Simulation summary

With PBE, we obtain for NiCrO4 (nickel(II) chromate) in Cmcm a largest atomic spin magnetic moment of 1.483 μB.
Calculations on a sheet of Mn2AsPSe6 with HSE03 yield a largest atomic spin magnetic moment of 4.167 μB.
Calculations on VCl2 (vanadous chloride) in C2/m with LDA (VWN)+U yield a largest atomic spin magnetic moment of 2.580 μB.
Calculations on CuNdLaO4 in I4mm (uniaxial [110] strain of -1.6%) with PBE yield a largest atomic spin magnetic moment of 2.668 μB and a uniaxial normal stress (compression negative) of -4.290 GPa.
With PBE+U, we obtain for MnInRb2F6 in P-3m1 a largest atomic spin magnetic moment of 4.660 μB.
Calculations on Mn3CuV2O9 in P3c1 with r2SCAN yield a largest atomic spin magnetic moment of 4.410 μB.
Calculations on rhombohedral bismuth iron oxide (uniaxial [0001] strain of -2%) with PBEsol yield a largest atomic spin magnetic moment of 3.589 μB, a strain energy of 2.123 meV per atom and a uniaxial normal stress (compression negative) of -2.503 GPa. Measurements on unstrained BiFeO3 (rhombohedrally distorted perovskite, R3c) find an ordered moment of 4.11 μB (single crystal, for Fe).
Calculations on MnNi4C2P in I4/mcm with PBE yield a largest atomic spin magnetic moment of 2.500 μB.